Formula & Space group & Method & Magnetization M [Bohr magnetons per atom] & experiment \\
\hline
tetragonal VMnRu2 & P4/mmm & r2SCAN & 0.00 & - \\
VMn2Al5 & I4/mmm & r2SCAN & 0.58 & - \\
monoclinic CaAc2CoO6 & P2_1/c & r2SCAN+U & 0.00 & - \\
orthorhombic BiMo2F11 & Ibam & r2SCAN+U & 0.00 & - \\
orthorhombic Hf3Co4Si4 & Immm & r2SCAN & 0.17 & - \\
LiUSiO5 & C2/c & r2SCAN+U & 0.00 & - \\
triclinic MgMnB2O5 & P-1 & r2SCAN+U & 0.00 & - \\
orthorhombic CeTc4P2 & Cmmm & r2SCAN & 0.00 & - \\
trigonal Mn2Co3Ga & P-3m1 & r2SCAN & 0.00 & - \\
orthorhombic RbLaUS4 & Imma & r2SCAN+rVV10 & 0.00 & - \\
tetragonal Pd2TeO6 & P4_2/mnm & r2SCAN & 0.00 & - \\
orthorhombic chromium germanium tritelluride & Cmc2_1 & r2SCAN+rVV10 & 0.00 & CrGeTe3 (R-3): net moment 0.6 μB/atom (roughly, at 2 K, by SQUID magnetometry, on a single crystal) \\
monoclinic RbUS4 & C2/c & r2SCAN+rVV10 & 0.00 & - \\
tetragonal Mg6CoVO8 & P4/mmm & r2SCAN+U & 0.00 & - \\
tetragonal CrCuAl & P4/nmm & r2SCAN & 0.00 & - \\
rhombohedral cobalt fluoride hydroxide & R3m & r2SCAN+U+rVV10 & 0.00 & - \\
monoclinic AgNi(CO3)2 & C2/c & r2SCAN+U & 0.00 & - \\
monoclinic Sc8RhAg2 & C2/m & r2SCAN & 0.08 & - \\
Li3Np2PuSe6 & C2/m & r2SCAN & 1.08 & - \\
TiV(PO4)2 & P1 & r2SCAN+U & 0.08 & - \\
monoclinic NaMgTiCl6 & C2/c & r2SCAN+U & 0.11 & - \\
tetragonal LaY3Ag4 & P4/mmm & r2SCAN & 0.01 & - \\
trigonal AgMnPuO6 & P-31c & r2SCAN & 0.44 & - \\
CuPtTeO6 & C2/c & r2SCAN & 0.00 & - \\
monoclinic Sr2NiRhO5 & Cc & r2SCAN+U & 0.00 & - \\
Bi3Cu2Sb3O14 & R-3m & r2SCAN & 0.09 & - \\
tetragonal FeNbN & P4/nmm & r2SCAN & 0.72 & - \\
Ba8CuIn2 & C2/m & r2SCAN & 0.00 & - \\
tetragonal FeNi2Rh & I-4m2 & r2SCAN & 1.36 & - \\
V12SnGe3 & Pmmm & r2SCAN & 0.12 & - \\
monoclinic RbTl2MoBr6 & P2_1/c & r2SCAN+U+rVV10 & 0.30 & - \\
W2(PO4)3 & P21/c & r2SCAN+U & 0.00 & - \\